Calculated properties

Compound, Symmetry, System, Functional, Calculated minimum vertical band gap [eV], observed
FeSi-type osmium monosilicide, -, -, HSEsol, 1.191, "band gap 0.34 eV (cubic FeSi type, 300 K)"
FeAs2, Pnnm, at 5 GPa, LAK, 0.885, -
BN, F-43m, -2% biaxial strain in the (111) plane, GW (G₀W₀@PBEsol), 10.66, "BN (hexagonal (h-BN), P63/mmc): smallest direct gap 6.45 eV (film, doped, 300 K, photocurrent excitation spectroscopy)"
sphalerite (zinc sulfide), -, -, PBE, 2.031, "band gap 3.68 eV (cubic, 298 K)"
LiBeAs, P4/nmm, in the LiBeP lattice, PBEsol, 1.291, -
wurtzite boron phosphide, P6₃mc, biaxially strained by +2.4% in the (11-20) plane, PBE+rVV10L, 2.414, "BP (F-43m): smallest direct gap 4.25 eV (film, photo- and electroreflectance)"
antifluorite sodium selenide, Fm-3m, -, PBE0@PBE, 3.648, -
wurtzite aluminum phosphide, P6₃mc, -, LDA, 2.271, "AlP (zincblende, F-43m): smallest direct gap 3.62 eV (298 K)"
cubic BaF2, Fm-3m, +1.2% uniaxial strain along [001], B3LYP, 9.169, "unstrained BaF2 (fluorite, Fm-3m): smallest direct gap 11.0 eV (single crystal, Γ15-Γ1 interband transition, above exciton peak, reflection spectra)"
ScGaAlN₃, I4mm, -, HSEsol, 1.880, -
ordered Ge₀.₇₅Si₀.₂₅, P-4m2, uniaxially strained by +1.5% along [001], GW (G₀W₀@PBE), 1.101, -
NaCl-type calcium selenide, -, under 4 GPa, HSE06, 3.872, CaSe (Fm-3m) at ambient pressure: smallest direct gap 4.9 eV
soda niter (sodium nitrate), -, under 2.5 GPa, HSE06@PBE, 5.567, -
Mg2Si, Fm-3m, -0.5% biaxial strain in the (110) plane, HSE06, 2.614, unstrained Mg2Si (Fm-3m): smallest direct gap 2.17 eV
zinc-blende ZnO, -, -, GW (G₀W₀@LDA), 2.154, band gap 3.27 eV (zinc blende)
InAlP2, P3m1, -3% biaxial strain in the (0001) plane, SCAN, 1.893, "Al0.5In0.5P (alloy, F-43m): smallest direct gap 2.69 eV (film, 5 K)"